{"formula": "Mn4O8Sn", "sg": "C2/m, #12", "xc": "r2SCAN+U shifted to the HSE06 gap", "refractive index at 589 nm approximately along c*": 2.02, "refractive index at 589 nm in a direction 8° from the a axis": 2.11, "refractive index for 589 nm light polarised at an angle of 4° to the b-axis": 2.35}
{"formula": "CoO4PdRb2", "sg": "Amm2, #38", "xc": "r2SCAN+U shifted to the HSE06 gap", "n_a(589 nm)": 3.38, "index of refraction along b at a wavelength of 589 nm": 1.64, "refractive index along the c axis at 589 nm": 2.08}
{"formula": "K2Se6U2V", "sg": "C2/m, #12", "xc": "r2SCAN+rVV10 shifted to the HSE06 gap", "index of refraction along b at a wavelength of 589 nm": 0.88, "n_a(589 nm)": 3.23, "refractive index at 589 nm normal to the ab plane": 2.21}
{"formula": "Sc3Se6Y", "sg": "P2_1/m, #11", "xc": "r2SCAN shifted to the HSE06 gap", "refractive index at 589 nm in a direction 20° from the a axis": 3.21, "refractive index at 589 nm at 43° to the c axis": 3.35, "index of refraction along b at a wavelength of 589 nm": 3.43}
{"formula": "Br8CsNpSn2", "sg": "P-1, #2", "xc": "r2SCAN+rVV10 shifted to the HSE06 gap", "refractive index for 589 nm light polarised at an angle of 37° to the b-axis": 1.98, "refractive index at 589 nm at 4° to the c axis": 2.05, "refractive index at 589 nm in a direction 37° from the a axis": 2.13}
{"formula": "F4GaK", "sg": "Pnma, #62", "xc": "r2SCAN shifted to the HSE06 gap", "n_a(589 nm)": 1.42, "index of refraction along b at a wavelength of 589 nm": 1.41, "refractive index along the c axis at 589 nm": 1.41}
{"formula": "O6Ru2Sr", "sg": "P6_3/mcm, #193", "xc": "r2SCAN shifted to the HSE06 gap", "n_⊥c (λ = 589 nm)": 3.08, "refractive index along the c axis at 589 nm": 2.41}
{"formula": "Lu(SH)S", "sg": "Cmc21", "xc": "r2SCAN+rVV10 shifted to the HSE06 gap", "n_a(589 nm)": 2.21, "index of refraction along b at a wavelength of 589 nm": 2.16, "refractive index along the c axis at 589 nm": 2.35}
{"formula": "Bi2ErK3Te6", "sg": "C2/m, #12", "xc": "r2SCAN+rVV10 shifted to the HSE06 gap", "refractive index at 589 nm normal to the ab plane": 3.17, "n_a(589 nm)": 4.01, "index of refraction along b at a wavelength of 589 nm": 4.01}
{"formula": "BiGdO4", "sg": "P2_1/c, #14", "xc": "r2SCAN shifted to the HSE06 gap", "refractive index at 589 nm at 40° to the c axis": 2.40, "index of refraction along b at a wavelength of 589 nm": 2.41, "refractive index at 589 nm in a direction 47° from the a axis": 2.51}
{"formula": "InPSZn", "sg": "R3m, #160", "xc": "r2SCAN shifted to the HSE06 gap", "n_⊥c (λ = 589 nm)": 2.86, "refractive index along the c axis at 589 nm": 2.91}
{"formula": "Br9Li2Rb3U", "sg": "P-3m1, #164", "xc": "r2SCAN+U shifted to the HSE06 gap", "n_⊥c (λ = 589 nm)": 1.77, "refractive index along the c axis at 589 nm": 1.78}
{"formula": "FeC6O4Cl2·3H2O", "sg": "C2/c, #15", "xc": "r2SCAN+U+rVV10 shifted to the HSE06 gap", "refractive index at 589 nm in a direction 24° from the a axis": 1.76, "index of refraction along b at a wavelength of 589 nm": 1.86, "refractive index at 589 nm at 27° to the c axis": 2.20}
{"formula": "CoO4P", "sg": "Pna2_1, #33", "xc": "r2SCAN+U shifted to the HSE06 gap", "n_a(589 nm)": 1.90, "index of refraction along b at a wavelength of 589 nm": 1.86, "refractive index along the c axis at 589 nm": 1.89}
{"formula": "Fe4H3O15P3", "sg": "C2/c, #15", "xc": "r2SCAN+U shifted to the HSE06 gap", "refractive index at 589 nm at 8° to the c axis": 1.87, "index of refraction along b at a wavelength of 589 nm": 1.91, "n (λ = 589 nm, E nearly ⊥ bc)": 1.91}
{"formula": "AsCl6HgK", "sg": "P312, #149", "xc": "r2SCAN+rVV10 shifted to the HSE06 gap", "n_⊥c (λ = 589 nm)": 2.05, "refractive index along the c axis at 589 nm": 2.00}
{"formula": "CrNp2S6Tl3", "sg": "C2/m, #12", "xc": "r2SCAN shifted to the HSE06 gap", "index of refraction along b at a wavelength of 589 nm": 2.48, "refractive index at 589 nm in a direction 34° from the a axis": 2.74, "refractive index at 589 nm at 17° to the c axis": 2.96}
{"formula": "double perovskite Ca3O6Re", "xc": "r2SCAN shifted to the HSE06 gap", "refractive index at 589 nm at 49° to the c axis": 0.75, "index of refraction along b at a wavelength of 589 nm": 0.90, "refractive index at 589 nm in a direction 15° from the a axis": 1.27}
{"formula": "Li2AgPaS4", "sg": "P2/m", "xc": "r2SCAN shifted to the HSE06 gap", "refractive index at 589 nm at 30° to the c axis": 2.78, "index of refraction along b at a wavelength of 589 nm": 3.14, "refractive index at 589 nm in a direction 13° from the a axis": 3.39}
{"formula": "O4PdTe", "sg": "C2/c, #15", "xc": "r2SCAN shifted to the HSE06 gap", "refractive index at 589 nm at 41° to the c axis": 2.24, "index of refraction along b at a wavelength of 589 nm": 2.29, "refractive index at 589 nm in a direction 44° from the a axis": 2.49}
{"formula": "NaHg2InBr4", "sg": "P1", "xc": "r2SCAN+rVV10 shifted to the HSE06 gap", "RI (λ = 589 nm, close to the ac-plane normal)": 2.08, "refractive index at 589 nm at 31° to the c axis": 2.13, "refractive index at 589 nm in a direction 6° from the a axis": 2.24}
{"formula": "B5Bi3O12", "sg": "Pnma, #62", "xc": "r2SCAN shifted to the HSE06 gap+SOC", "n_a(589 nm)": 1.98, "index of refraction along b at a wavelength of 589 nm": 2.03, "refractive index along the c axis at 589 nm": 2.07}
{"formula": "Cu3Sn(PO4)4", "sg": "Pm", "xc": "r2SCAN shifted to the HSE06 gap", "refractive index at 589 nm at 37° to the c axis": 1.70, "refractive index at 589 nm in a direction 35° from the a axis": 2.04, "index of refraction along b at a wavelength of 589 nm": 2.92}
{"formula": "Cs4P2PdS8", "sg": "P-1, #2", "xc": "r2SCAN+rVV10 shifted to the HSE06 gap", "refractive index for 589 nm light polarised at an angle of 28° to the b-axis": 2.03, "refractive index at 589 nm in a direction 6° from the a axis": 2.04, "refractive index at 589 nm at 35° to the c axis": 2.28}
{"formula": "C8H19AlCl2N2", "sg": "P2_1, #4", "xc": "r2SCAN+rVV10 shifted to the HSE06 gap", "n (λ = 589 nm, E nearly ⊥ bc)": 1.60, "index of refraction along b at a wavelength of 589 nm": 1.61, "refractive index at 589 nm at 7° to the c axis": 1.62}
{"formula": "CsMnRuCl6", "sg": "P312", "xc": "r2SCAN+U+rVV10 shifted to the HSE06 gap", "n_⊥c (λ = 589 nm)": 2.11, "refractive index along the c axis at 589 nm": 1.80}
{"formula": "YAtCl2", "sg": "C2/m", "xc": "r2SCAN+rVV10 shifted to the HSE06 gap", "refractive index at 589 nm in a direction 40° from the a axis": 1.89, "refractive index at 589 nm at 50° to the c axis": 2.04, "index of refraction along b at a wavelength of 589 nm": 2.04}
{"formula": "orthorhombic LaScO3", "sg": "Pnma", "experiment": "LaScO3 (Pnma): refractive index = 2.15 (film, ellipsometry at 400 nm), refractive index = 2.11 (film, ellipsometry at 400 nm)", "xc": "r2SCAN shifted to the HSE06 gap", "n_a(589 nm)": 2.08, "index of refraction along b at a wavelength of 589 nm": 2.06, "refractive index along the c axis at 589 nm": 2.10}
{"formula": "Tl3TiF6", "sg": "Immm", "xc": "r2SCAN+U shifted to the HSE06 gap", "n_a(589 nm)": 1.87, "index of refraction along b at a wavelength of 589 nm": 1.78, "refractive index along the c axis at 589 nm": 1.85}
{"formula": "Ba2Nb2O7", "sg": "C2/m, #12", "xc": "r2SCAN shifted to the HSE06 gap", "refractive index at 589 nm in a direction 22° from the a axis": 1.77, "index of refraction along b at a wavelength of 589 nm": 1.85, "refractive index at 589 nm at 33° to the c axis": 1.85}
{"formula": "AgO8RbS2", "sg": "C2/m, #12", "xc": "r2SCAN shifted to the HSE06 gap", "refractive index at 589 nm in a direction 15° from the a axis": 1.80, "refractive index at 589 nm at 12° to the c axis": 1.76, "index of refraction along b at a wavelength of 589 nm": 5.03}
{"formula": "C10H20O6", "sg": "P21", "xc": "r2SCAN+rVV10 shifted to the HSE06 gap", "refractive index at 589 nm in a direction 5° from the a axis": 1.55, "index of refraction along b at a wavelength of 589 nm": 1.56, "refractive index at 589 nm approximately along c*": 1.57}